IrPt3Si4 in Pm, monoclinic / DFT (PBEsol) / density of states within about 0.2 eV of the Fermi energy 0.245 states/eV per atom
Ge5Si3 in R3m, rhombohedral, -1.5% isotropic strain within the (0001) plane / GFN1-xTB (tight binding) / strain energy per atom 5.317 meV per atom / average in-plane normal stress (+ tensile, − compressive) -2.477 GPa
WCrS2Se2 in P3m1, trigonal / vdW-DF-cx / V/N 18.2 Å³/atom
MoSSe in P-6m2, hexagonal / r2SCAN+D3(BJ) / enthalpy of formation -0.90 eV atom⁻¹
HfNbGe2O8 in P-4m2, tetragonal / optB88-vdW / calculated Eg 0.00 eV
AgInI2, sheet, +0.8% uniaxial strain along a shortest lattice vector / LAK / EA 3.19 eV
AlBNAs in P-6m2, -0.5% biaxial strain in the (0001) plane / PBE+D3(BJ) (remark: doubtful) / mh* (harmonic average over directions) 0.217 m₀
rock-salt sodium fluoride, under +1.5% shear between [001] and [110] / DFT (PBE) / calculated lowest direct bandgap 6.039 eV [measured: unstrained NaF (Fm-3m): optical gap 10.71 eV]
Li2BiNbO6 in R3 / PET-MAD-S 1.6 (machine-learned potential) / wavenumber of the lowest-lying optical phonon at the Brillouin zone centre (negative if imaginary) 151.7 1/cm
Au2Ag7Sn3 in Amm2, orthorhombic / DFT (PBEsol) (remark: doubtful) / density of states within about 0.4 eV of the Fermi energy 0.283 states/eV per atom
Ti2S3Se, sheet / hybrid DFT (HSE06) / calculated lowest direct bandgap 0.550 eV
GdNi4B4 in P42/nmc / PBE+U / maximum local spin moment 6.880 μ_B